In2AlGa3N6 [P31m] (+3% [1-100] uniaxial strain, lateral dimensions fixed) was studied in PBEsol, where its harmonic mean of the directional hole effective masses equals 0.344 m_e, its energy relative to the unstrained structure equals 9.708 meV atom⁻¹ and its uniaxial stress σ (positive in tension) equals 8.127 GPa.
Within r2SCAN, ScCu2AlO4 [P-3m1] is found to have a calculated direct gap Eg,dir of 2.498 eV.
B2 CuTi [Pm-3m] was studied in MACE-MPA-0 (machine-learned potential), where its volume equals 15 Å³ per atom. Measurements on CuTi (P4/mmm) find a volume of 14.08 Å³/atom (diffraction).
ordered Sc0.5In0.5Co3N [P4/mmm] (-1% biaxial strain parallel to (001)) was studied in PET-OMat-S (machine-learned potential), where its energy relative to the unstrained structure equals 2.225 meV atom⁻¹ and its half-trace of the in-plane stress tensor (compression negative) equals -3.232 GPa.
Al3P2As [P3m1] was studied in LDA, where its polycrystalline transverse sound velocity equals 4.024 km/s and its Debye temperature (elastic) equals 484.7 K.
Within r2SCAN, Ge2SiC [P3m1] (-1.5% biaxial strain parallel to (0001)) (remark: doubtful) is found to have an electronic density of states near the Fermi level (within about 0.2 eV) of 0.140 states/eV per atom.
PdIrTi2Si4 [Pm] was studied in PBE, where its electronic density of states near the Fermi level (within about 0.2 eV) equals 0.561 states/eV per atom.
Within PET-MAD-S 1.6 (machine-learned potential), GeS [F-43m] is found to have a volume of 28 Å³ per atom. In experiments on GeS (Pnma), the volume is 20.48 Å³/atom (diffraction).
alpha-IrNa2O3 was studied in PBE, where its electronic density of states near the Fermi level (within about 0.4 eV) equals 0.461 states/eV per atom, its spin polarization ratio near the Fermi energy equals -43.24 % and its maximum spin magnetic moment on a single atom equals 0.625 μ_B. Experimentally, it has an ordered moment of 0.22 μB (for Ir, zigzag order, neutron diffraction).
Within optB88-vdW, B1 PbTe is found to have a volume of 35 Å³ per atom. Measurements on it find a volume of 33.61 Å³/atom (298 K, diffraction).
Within PBEsol, Cu2ZrP2 [P-3m1] (-0.8% biaxial strain in the (0001) plane) is found to have an a-axis length of 3.751 angstrom, a c of 6.133 angstrom, a calculated density of 6.228 g/cc, a nearest-neighbor distance averaged over all atoms of 2.346 angstrom, a shortest Zr–neighbor distance in the first coordination shell of 2.658 angstrom and a longest Zr bond length in the first coordination shell of 2.658 angstrom.
ZrSiC2 [R3m] (+0.75% uniaxial strain parallel to [0001]) was studied in WC, where its volume equals 13 Å³ per atom.
Within GFN1-xTB (tight binding), CGe2Si5 [R3m] is found to have a volume of 20 Å³ per atom.
AgH4InO4 [P2/m] was studied in PBE+D3(BJ), where its electron effective mass m* equals 0.35 m_e.
Within PBE+D3(BJ), ordered In0.5Ga0.5S [R3m] (+1% biaxial strain parallel to (0001)) (remark: without LO-TO splitting) is found to have a highest phonon wavenumber at q = 0 (without LO–TO splitting) of 317 1/cm.
Within mBJ, Sc2O2Se [I4/mmm] (pressure: 15 GPa) is found to have a harmonic mean of the directional hole effective masses of 0.511 m_e.
Within WC, Si2N2O [Cmc21] (+2% biaxial strain in the (100) plane) is found to have an electron effective mass m* of 0.51 m_e.
NiIr2Ba3O9 [P63/mmc] was studied in r2SCAN, where its calculated band gap on the k-point mesh, which may exceed the true gap (0 if below 0.1 eV) equals 0.00 eV.
Within PBE, HfWO4 [Cmmm] (+2.4% biaxial strain parallel to (001)) is found to have a calculated Eg of 0.0 eV.
Within r²SCAN+rVV10, Pd5Ti3 [P4/mmm] (remark: doubtful: it includes the strain energy of another functional's geometry) is found to have an E_form of -0.6 eV per atom.
Within r2SCAN, Al3CuAg [Cm] (+1.6% uniaxial strain parallel to [100]) is found to have an electronic density of states near the Fermi level (within about 0.2 eV) of 0.307 states/eV per atom, an energy relative to the unstrained structure of 1.265 meV atom⁻¹ and a uniaxial stress σ (positive in tension) of 1.211 GPa.
rock-salt HfC [Fm-3m] (-2.4% biaxial strain in the (001) plane, other dimensions held) was studied in PET-OMat-S (machine-learned potential), where its energy relative to the unstrained structure equals 28.68 meV atom⁻¹ and its half-trace of the in-plane stress tensor (compression negative) equals -16.45 GPa.
Within SevenNet-l3i5 (machine-learned potential), HfO2 [Pca21] is found to have an energy relative to the fluorite phase of -57.85 meV atom⁻¹.
Within r²SCAN+rVV10, VW3S4Se4 [P-6m2] (remark: doubtful: it includes the strain energy of another functional's geometry) is found to have an E_form of -0.8 eV per atom.
NbRuBa2O6 [P4/mmm] was studied in PBE, where its volume equals 14 Å³ per atom.
Within PBEsol, ordered Sc0.4In0.4Ga0.2N [R3m] (+1% biaxial strain parallel to (0001)) is found to have an energy relative to the unstrained structure of 3.057 meV atom⁻¹ and a half-trace of the in-plane stress tensor (compression negative) of 4.338 GPa.
MgAu [P63/mmc] was studied in PET-OMat-S (machine-learned potential), where its E_form equals -0.5 eV per atom.
Within LDA, Pb2ZrTiO6 [P4mm] (+0.5% biaxial strain in the (001) plane) (remark: doubtful) is found to have an electron effective mass m* of 0.80 m_e.
Within LDA, NaAg3S2 [Ibam] (keeping the Ag3CuS2 lattice) is found to have an electron effective mass m* of 0.33 m_e.
Within r2SCAN, alpha-WSi2 (-2.4% (001) biaxial strain, out-of-plane dimension fixed) is found to have an electronic density of states near the Fermi level (within about 0.2 eV) of 0.073 states/eV per atom.
Within PBE, MnF2 [P42/mnm] (keeping the NiF2 lattice) is found to have a maximum spin magnetic moment on a single atom of 3.975 μ_B. In the lab, unstrained MnF2 (rutile, P42/mnm) shows an ordered moment of 5 μB (for Mn).
Within LDA, ordered SnS0.5Se0.5 [Pmn21] (pressure: 4 GPa) (remark: without LO-TO splitting) is found to have a highest phonon wavenumber at q = 0 (without LO–TO splitting) of 255 1/cm.